Simulation summary

V$_{2}$Sn$_{3}$S$_{6}$Se$_{4}$ (space group P3m1, trigonal) / rev-vdW-DF2 / calculated band-gap energy 0.0 eV
Ag3AlGa2S6 (space group P31m), P31m order with 67% unlike pairs / HSEsol / calculated band-gap energy 2.0 eV
ordered Cs$_{0.5}$Li$_{0.5}$In$_{2}$Bi (space group P3m1, trigonal) / HSEsol / calculated band-gap energy 0.0 eV
FeTl2 (space group I41/amd) / optB88-vdW / calculated band-gap energy 0.0 eV
SbNiCl$_{6}$ (space group R$\bar{3}$, rhombohedral), 3 GPa / SOGGA / calculated band-gap energy 0.0 eV
BiPTe$_{2}$S$_{4}$ (space group P1, triclinic) / PBEsol / calculated band-gap energy 1.1 eV
NaGaSbH (space group P6$_{3}$mc, hexagonal) / vdW-DF-C09 / calculated band-gap energy 1.0 eV
YNi$_{2}$B$_{2}$ (space group Fddd, orthorhombic), under uniaxial strain of -2% in the [001] direction / HSE06 / calculated band-gap energy 0.0 eV
β-GeTe, 2 GPa / PBEsol0 (remark: doubtful) / calculated band-gap energy 0.9 eV; vs observed: GeTe (R3m) at ambient pressure: optical gap 0.5 eV
MnPt$_{6}$In (space group P4/mmm, tetragonal) / PBEsol+DMFT / calculated band-gap energy 0.0 eV
Au$_{7}$In$_{2}$Ga$_{2}$ (space group C2/m, monoclinic), (001)-plane biaxial strain: -1.5% / r2SCAN / calculated band-gap energy 0.0 eV
ZrMo$_{2}$Si$_{3}$C$_{6}$ (space group P3m1, trigonal) / PBEsol / calculated band-gap energy 0.0 eV
InSe (space group Pm$\bar{3}$m, cubic), in the InTe lattice / SCAN / calculated band-gap energy 0.0 eV; vs observed: unstrained InSe (hexagonal): band gap 1.32 eV (30 K)
FeCoPt2 (space group Pmmm) / r2SCAN / calculated band-gap energy 0.0 eV
V$_{7}$Ge (space group Pm$\bar{3}$, cubic) / r2SCAN+rVV10 / calculated band-gap energy 0.0 eV
ScRh$_{4}$Al$_{3}$ (space group Pmmm, orthorhombic) / LDA (VWN) / calculated band-gap energy 0.0 eV
Cs$_{2}$UO$_{2}$Cl$_{4}$ (space group C2/m, monoclinic), (001)-plane biaxial strain: +2.25% / DD-RSH-CAM / calculated band-gap energy 7.1 eV
IrCo5Ag2 (space group Amm2) / HSE06 / calculated band-gap energy 0.0 eV
WIrCoCu (space group F-43m) / MGGAC / calculated band-gap energy 0.0 eV
Pb$_{4}$CdS$_{3}$Se$_{2}$ (space group I4/mmm, tetragonal), under uniaxial strain of -2.4% in the [001] direction / HSE06 / calculated band-gap energy 0.9 eV
C$_{4}$H$_{4}$I$_{2}$HgN$_{2}$ (space group C2/c, monoclinic) / HSE06+D3(BJ) / calculated band-gap energy 2.8 eV
Pb$_{2}$ZrSnO$_{6}$ (space group P4/mmm, tetragonal) / PBEsol / calculated band-gap energy 2.3 eV
Cu$_{3}$Al$_{2}$InSe$_{6}$ (space group C2, monoclinic) / HSE06+D3 / calculated band-gap energy 1.6 eV
Cs$_{2}$LiLuI$_{6}$ (space group P4/mmm, tetragonal), P4/mmm chemical order, 33% hetero-pairs / HSE06 / calculated band-gap energy 2.5 eV
SrSO (space group Imm2, orthorhombic) / evGW0@r2SCAN / calculated band-gap energy 3.8 eV
MnPt$_{7}$ (space group Cmmm, orthorhombic), (001)-plane biaxial strain: -1.5% / mBEEF / calculated band-gap energy 0.0 eV
ordered Ge$_{0.5}$Si$_{0.5}$O$_{2}$ (space group Cmmm, orthorhombic) / GW (G₀W₀@r2SCAN) / calculated band-gap energy 6.3 eV
FeSi-type RuSi / N12-SX / calculated band-gap energy 0.9 eV; vs observed: band gap 0.31 eV (activated resistivity)
ordered MgTiIrIn$_{0.5}$Al$_{0.5}$ (space group P$\bar{4}$m2, tetragonal) / evGW0@r2SCAN / calculated band-gap energy 1.2 eV
C$_{4}$H$_{12}$Sn (space group Pnma, orthorhombic) / HSE06+D3(BJ) / calculated band-gap energy 6.2 eV
DyAgCu$_{3}$Au (space group R3m, rhombohedral) / r2SCAN / calculated band-gap energy 0.0 eV
Ag3P11 (space group Cm), +1% biaxial strain in the (100) plane / r2SCANh / calculated band-gap energy 1.5 eV